Calculated properties

GFN1-xTB (tight binding) predicts that zinc-blende Si₀.₅Ge₀.₅ has a calculated band gap of 0.34 eV. In experiments on Si0.5Ge0.5 (alloy, amorphous), the optical gap is 1.45 eV (film, hydrogenated a-Si,Ge:H, about 50 at.% Ge, glow discharge, Tauc plot).

DFT (PBE) predicts that Hf₃Zr₂C₂N₃ (space group Cm, no. 8) (biaxially strained by -1.5% in the (100) plane) has a lattice parameter a of 10.85 Å, a b of 3.209 Å, a lattice constant c of 7.871 Å, a theoretical density of 10.88 g/cm3, an average nearest-neighbor distance ⟨dNN⟩ of 2.263 Å and a distance from zirconium to the closest atom in its first coordination shell of 2.265 Å.

DFT (r2SCAN) predicts that HfTaMoC3 (space group P3m1) (+3% shear strain between [1-100] and [11-20]) has an average nearest-neighbor distance ⟨dNN⟩ of 2.207 Å, a distance from hafnium to the closest atom in its first coordination shell of 2.243 Å and a distance from Hf to its farthest first-shell neighbor of 2.318 Å.

DFT-LDA gives HfZr3O8 (space group Amm2) (+1.5% biaxial strain in the (001) plane, other dimensions held) a calculated direct band gap of 3.901 eV.

DFT (PBE) predicts that zirconium monotelluride (ZrTe) (space group P6̄m2, no. 187) (biaxially strained by +0.75% in the (0001) plane) has a ⟨vF⟩ of 2.889 10⁵ m/s, a total energy per atom referenced to zero strain of 0.837 meV per atom and an average in-plane stress (tensile positive) of 0.857 GPa.

SCAN predicts that cubic potassium fluorosilicate has a calculated band gap of 8.53 eV. As measured, it has an optical gap of 9.6 eV (powder, 7.3 K, exciton peak in synchrotron VUV luminescence excitation spectrum).

DFT (PBE) predicts that ordered Ge₀.₇₅Si₀.₂₅ (space group P4̄m2, no. 115) (sheared by +3% between the [100] and [001] axes) has a total energy per atom referenced to zero strain of 3.891 meV per atom and a τ of 1.771 GPa.

DFT (PBE) gives Ba₂Hf₂O₅S (space group Pmmm, no. 47) (under an applied pressure of 9 GPa) a lattice parameter a of 4.104 Å, a b of 4.645 Å, a lattice constant c of 8.246 Å, a theoretical density of 7.857 g/cm3, an average nearest-neighbor distance ⟨dNN⟩ of 2.248 Å and a distance from oxygen to the closest atom in its first coordination shell of 2.032 Å.